Calculated properties

- orthorhombic HfSi₄Ta₃ (Pmm2, #25): MACE-MPA-0 (machine-learned potential) lowest optical phonon at the zone centre (negative if imaginary) -68.64 cm⁻¹
- w-BN (P63mc), +2% uniaxial strain along [1-100]: DFT-LDA lowest optical phonon at the zone centre (negative if imaginary) 472.2 cm⁻¹, mean electronic relative permittivity 4.585 [observed: unstrained BN (F-43m): electronic permittivity = 4.5]
- trigonal AlAs₄In₂Sc (P3m1, #156): PET-OMat-S (machine-learned potential) lowest optical phonon at the zone centre (negative if imaginary) 30.32 cm⁻¹
- θ-NTa, (0001)-plane biaxial strain: +3%: DFT (PBE) lowest optical phonon at the zone centre (negative if imaginary) 473.6 cm⁻¹